Simulation summary

Crystal  Symmetry  Case  Method  Remark  Calculated band-gap energy [eV]  measured
Mg2Al2S2Se3  P-3m1  -  r²SCAN+D3(BJ)-ATM  -  2.1  -
Ni1 Si2 Y1  Amm2  -  DFT (LDA)  -  0.0  -
Ga1 N2 Sc1  P3̄m1  -  hybrid DFT (HSE06)  -  1.6  -
Br1 P1 Te1  P3m1  -  HLE17  -  1.0  -
magnesium aluminum oxide spinel  -  -  GW (G0W0 from r²SCAN)  -  8.3  -
Ag1 Cu1 Sc1 Sn1  F4̄3m  -  hybrid DFT (HSE06)  -  0.0  -
Al1 Co2 Si1  Fm3̄m  biaxial ε∥ = -0.8%, (110) plane  HISS  -  0.0  -
Ir1 W1  I4₁/amd  -  DFT (r2SCAN)  -  0.0  -
Rb2 Te5  C2/m  -  hybrid DFT (HSE06)  -  0.9  -
As1 Cl1 Te1  P6₃mc  +1.2% strain applied along the [11̄00] axis  DD-RSH-CAM  -  1.7  -
Ag2 B1 Ga1 Te4  I4̄  -  vdW-DF3-opt2  -  0.7  -
Ga1 Ir3 Sc2  R3̄m  cell parameters taken from Y₂Ir₃Ga  r²SCAN+rVV10  -  0.0  -
double perovskite barium manganese tungstate  Fm3̄m  -  WC  not the ground state  0.5  -
In1 N1 O1 Zn1  Pmc2₁  -  HISS+SOC  -  1.9  -
Ir1 Ru1 W2  Cmmm  -  HISS  -  0.0  -
Cs2CaMgAs2  P-4m2  -  revTPSS  -  1.4  -
CdGeSe2  P4/mmm  -  DFT (r2SCAN)  -  0.0  -
Ni3 W1  Pm3̄n  -  hybrid DFT (HSE06)  -  0.0  -
P1 Zn7  Fm3̄m  cell parameters taken from Cu₇P  hybrid DFT (HSE06)  -  0.0  -
In4 S3 Te1  Pm  -  HSE12  -  1.3  -
Ba2LaRuO6  P-1  +1% biaxial strain in the (100) plane, other dimensions held  TPSSh  not the ground state  1.5  -
Ir1 Pt1 Sc1 Zn1  F4̄3m  -  DFT (r2SCAN)  -  0.0  -
C1 O1 Zr4  P2/m  -  WC  -  0.0  -
Fe2 Mn1 Pd3  P4/mmm  -  PBEsol+SOC  not the ground state  0.0  -
BiGaO3  Pcca  +1.5% biaxial strain in the (010) plane  hybrid DFT (HSE06)  -  3.1  -
Be1 Se1 Sn1 Te1  P6₃mc  -  r²SCAN+rVV10+SOC  -  0.3  -
SnHf3O8  Immm  -  DFT-PBEsol  -  2.7  -
Ti4Si3Ge  Cm  -  r²SCAN+SOC  -  0.0  -
Bi1 H1 Mg1 Sr1  P4/nmm  -  vdW-DF3-opt1  -  0.3  -
Ge3 S4 Sn1  P3m1  -  r²SCAN+rVV10  doubtful: it relaxed to a cell whose proportions differ from the given one's by over 8%  0.6  Ge0.75Sn0.25S (Pnma): band gap 1.4 eV (nanostructure, diffuse reflectance)
RhPt2NiAl4  Cmmm  -  DFT (r2SCAN)  -  0.0  -
Ba3MgTe4  Pm-3m  -  CAM-B3LYP  -  2.6  -